tetragonal cesium pertechnetate(100) slab, slab thickness = 9.0 Å / DFT (PBEsol) / surface energy per unit area 0.19 J/m^2
intermetallic Pd2PtNi5 in Cmmm / mBEEF / density of electronic states g(E) within roughly 0.4 eV on either side of the Fermi level 1.006 states/eV per atom / spin polarization around the Fermi energy -67.01 % / largest atomic spin magnetic moment 0.916 Bohr magnetons
Hf2Rh6C in Fm-3m, neutral H interstitial, 36-atom cell, from the pure elements / mBEEF (remark: doubtful: it includes the strain energy of another functional's geometry) / defect formation enthalpy ΔHf 0.47 eV
intermetallic La2Pd2Sn(100) slab in P4/mbm, slab thickness = 3.9 Å / DFT (PBEsol) (remark: doubtful) / density of electronic states g(E) within roughly 0.2 eV on either side of the Fermi level 1.033 states/eV per atom
Mg2Ge2SbAs2P in C2 / DFT (PBEsol) / average volume per atom 25.4 A^3/atom
KIrS2 (potassium iridium sulfide) in P-3m1, (11-20) face, slab thickness = 11.0 Å / optB88-vdW / electron affinity (EA) 3.11 eV
tin monoxide in P2_12_12_1 / hybrid DFT (HSE06) / computed widest gap in the density of states around EF 1.018 eV / computed HOMO-LUMO gap 1.018 eV; vs lab value: SnO (P4/nmm): band gap 0.7 eV
IrAsTe(001) slab in P2_13, slab thickness = 9.2 Å / DFT (PBEsol) / E_vac − E_VBM 4.82 eV
Sr4IrO6 (strontium iridium oxide) in R-3c, substitutional Se impurity at the O site (Se_{O}), substituted fraction x = 1/24 / DFT (r2SCAN) / substitution energy E_sub 3.09 eV
TaWMo3N5 (tantalum tungsten molybdenum nitride) in P3m1, neutral missing N atom (V_{N}) (site 3 of 5), supercell size: 40 atoms / OFR2 / density of electronic states g(E) within roughly 0.4 eV on either side of the Fermi level 0.483 states/eV per atom
InGaBP3 in Imm2, neutral native In interstitial (In_{i}), 30-atom supercell, referenced to the pure elements / PET-OMat-S (machine-learned potential) (remark: doubtful: the cell, or its vacuum, may be too small for this result) / defect formation enthalpy ΔHf 1.41 eV
intermetallic V4Ru3Co(110) slab in P4/mmm, slab thickness = 6.3 Å / DFT (PBEsol) / computed E_gap 0.00 eV